- AgInSe2 [R-3m], Hg substituting for Ag, 1 in 7: GGA-PBEsol cell parameter a 3.952 Å, lattice parameter c 19.43 Å, ⟨d$_{NN}$⟩ (dopant site, 6-fold coordination) 2.846 Å, per-atom volume change ΔV/V$_0$ 1.115 %
- tetragonal Pt$_5$Pd [P4/mmm, No. 123]: r²SCAN cell parameter a 2.781 Å, lattice parameter c 11.81 Å
- tetragonal SrMgAg$_5$ [I$\bar{4}$m2, No. 119]: r²SCAN cell parameter a 7.264 Å, lattice parameter c 5.486 Å
- trigonal SnGe$_8$Si$_3$ [P3m1, No. 156], Ge-site P (site 1 of 8), 1 in 32: r²SCAN cell parameter a 4.013 Å, lattice parameter c 19.79 Å, ⟨d$_{NN}$⟩ (dopant site, 4-fold coordination) 2.416 Å, per-atom volume change ΔV/V$_0$ -0.163 %
- CuFe2Ge2 [Pmma]: GGA-PBEsol (remark: doubtful) cell parameter a 4.862 Å, length of lattice vector b 3.875 Å, lattice parameter c 6.685 Å [observed: a = 4.98, b = 3.97, c = 6.795 Å (orthorhombic, 300 K, powder X-ray diffraction, on the paper's own axes)]
- orthorhombic CaMgSn [Pnma, No. 62], Mg-site Cd, 25% Cd: r²SCAN cell parameter a 7.858 Å, length of lattice vector b 4.693 Å, lattice parameter c 8.731 Å, ⟨d$_{NN}$⟩ (dopant site, 4-fold coordination) 2.963 Å, per-atom volume change ΔV/V$_0$ -0.363 %
- RbTi5Se8 [C2/m]: r²SCAN cell parameter a 19.01 Å, length of lattice vector b 3.634 Å, lattice parameter c 9.182 Å
- tetragonal LaZrGe [I4/mmm, No. 139], Ge-site Ga, 1 in 10: r²SCAN cell parameter a 4.292 Å, lattice parameter c 16.63 Å, ⟨d$_{NN}$⟩ (dopant site, 9-fold coordination) 3.098 Å, per-atom volume change ΔV/V$_0$ 0.194 %
- BaWO4 [C2/c], Se substituting for W, 1 in 4: HSE cell parameter a 5.606 Å, lattice parameter c 12.80 Å, ⟨d$_{NN}$⟩ (dopant site, 4-fold coordination) 1.643 Å, per-atom volume change ΔV/V$_0$ -1.233 %
- CuSbSnS4 [Imma]: GGA-PBEsol cell parameter a 7.428 Å, length of lattice vector b 7.635 Å, lattice parameter c 10.51 Å
- tetragonal Mo$_4$GaTe$_4$S$_4$ [I$\bar{4}$m2, No. 119]: GGA-PBEsol cell parameter a 7.439 Å, lattice parameter c 10.52 Å
- wurtzite BP [P6$_3$mc, No. 186], P-site Si, 1 in 18: r²SCAN cell parameter a 3.189 Å, lattice parameter c 5.304 Å, ⟨d$_{NN}$⟩ (dopant site, 4-fold coordination) 2.014 Å, per-atom volume change ΔV/V$_0$ 0.322 %